First-principles data

We ran PET-MAD-S 1.6 (machine-learned potential) on a (110)-oriented surface of SnGeTe2 (space group P4/mmm, tetragonal) (9.2 Å thick film) and found that its surface energy per unit area is 0.26 J/m^2.
When a C_N center (site 2 of 3) in YAl7N8 (space group Cmmm, orthorhombic) (dopant: C, 12.5%) is calculated with PBE (remark: doubtful: the moment doesn't fit the electron count, so bands are partly filled on this k-mesh), the calculated largest Eg near the Fermi energy is 2.616 eV and the calculated electronic gap between occupied and empty levels is 0.000 eV.
When a Pb_As center in NbSiAs (space group P4/nmm, tetragonal) (substitution level 1/8) is calculated with PBEsol, the D(E) averaged from about 0.4 eV below to about 0.4 eV above EF is 0.250 states/eV per atom.
When a (0001)-oriented surface of MoPb2 (space group P6222, hexagonal) (12.6 Å thick film) is calculated with PBE (remark: doubtful: it includes the strain energy of another functional's geometry), the surface energy per unit area is 0.53 J/m^2.
When a Fe_Ru center in RuRhAgAl (space group F-43m, cubic) (substitution level 1/8) is calculated with PBEsol (remark: doubtful: it includes the strain energy of another functional's geometry), the ΔE_sub is -0.34 eV.
When a (0001) slab of Fe3Sn (film thickness ~8 Å) is calculated with PBEsol, the unit cell dimension a is 5.351 angstrom, the avg. NN distance rNN is 2.498 angstrom and the z_max − z_min of the atomic positions is 6.966 angstrom.
When a (001)-oriented surface of KSbS2 (space group C2/c, monoclinic) (8.9 Å thick film) is calculated with r2SCAN, the calculated band gap Eg is 1.68 eV. In experiments on bulk KSbS2 (C2/c), the band gap is 1.67 eV (polycrystal, 300 K, database entry flagged as not calculated).
When a V_In^{×} center (site 4 of 4) in In2GaAs2Sb (space group P3m1, trigonal) (36-atom simulation cell) is calculated with PBEsol, the mean outward relaxation of the nearest neighbours around the defect is -0.537 angstrom and the maximum host-atom displacement Δr_max is 0.623 angstrom.
When a H_i^{×} center in tetragonal hafnium dihydride (48-atom simulation cell) is calculated with optB86b-vdW, the D(E) averaged from about 0.4 eV below to about 0.4 eV above EF is 0.212 states/eV per atom.
When a neutral Sb vacancy in Mg3Sb2 (space group P-3m1) (45-atom cell, Mg-rich) is calculated with PET-OMAD-S+D3(BJ) (machine-learned potential), the defect formation enthalpy ΔHf is 1.24 eV.
We ran PBEsol on a Mn_Zn center in wurtzite zinc telluride (space group P63mc, hexagonal) (substitution level 1/18) and found that its net spin magnetic moment per cell is 5.003 Bohr magnetons and its max. atomic spin moment ms is 4.116 Bohr magnetons.
When a Sb_Mo center in TaMoTe4 (space group P-6m2, hexagonal) (substitution level 1/4) is calculated with rev-vdW-DF2, the unit cell dimension a is 3.699 angstrom, the unit-cell parameter c is 13.62 angstrom, the avg. dopant–NN distance (6 neighbors) is 2.963 angstrom and the change in cell volume per atom is 3.105 %.
We ran HSE06 on a (110)-oriented surface of zinc-blende mercury selenide (space group F-43m, cubic) (8.9 Å thick film) and found that its ionization potential is 5.87 eV. Measurements on HgSe (F-43m) find an ionisation energy of 5.8 eV (photoelectric threshold).
When a (11-20)-oriented surface of Ge4SiC3 (space group P3m1, trigonal) (8.4 Å thick film) is calculated with PET-OMAD-S (machine-learned potential), the surface energy per unit area is 1.01 J/m^2.
We ran AM05 on an Al_Sb^{×} center in aluminum antimonide (space group P3m1, trigonal) ((0001)-oriented, in-plane biaxial strain of +1%, supercell size 36 atoms) (remark: doubtful) and found that its net spin magnetic moment per cell is 0.000 Bohr magnetons.
We ran PBE+D3(BJ) on ScBiSb2Te6 (space group Pm) and found that its volume per atom is 31.5 A^3/atom.
We ran HSE06@PBE on a (100)-oriented surface of tetragonal zirconia (7.1 Å thick film) and found that its EA is 1.60 eV. In experiments on ZrO2 (phase not stated), the electron affinity is 2.07 eV.
We ran LDA on a 2D form of FeIBr and found that its net magnetization is 1.33 μ_B/atom.
When a (001)-oriented surface of BaNi2As2 (space group C2/m, monoclinic) (7.9 Å thick film) is calculated with PBEsol (remark: doubtful: it includes the strain energy of another functional's geometry), the surface energy per unit area is 0.90 J/m^2.
When a (11-20)-oriented surface of Si2CGe (space group P3m1, trigonal) (6.9 Å thick film) is calculated with PBEsol, the surface energy per unit area is 0.44 J/m^2.
We ran r2SCAN+rVV10 on a 2D form of MoSeTe (space group P63mc, hexagonal) (thickness of 3 layers) and found that its avg. NN distance rNN is 2.602 angstrom, its z_max − z_min of the atomic positions is 17.14 angstrom and its mean interlayer spacing ⟨d⟩ is 6.841 angstrom.
We ran PBE on a F_O center in B1 cadmium oxide (substitution level 1/16) and found that its unit cell dimension a is 4.803 angstrom, its avg. dopant–NN distance (6 neighbors) is 2.486 angstrom and its change in cell volume per atom is 1.297 %.
When InGaPSb (space group P3m1, trigonal) is calculated with PBE, the D(E) averaged from about 0.2 eV below to about 0.2 eV above EF is 0.164 states/eV per atom and the avg. Fermi velocity vF is 3.603 10⁵ m/s.
We ran r2SCAN on Ga6Al2In4As3Sb9 (space group Cm, monoclinic) and found that its calculated band gap Eg is 0.19 eV.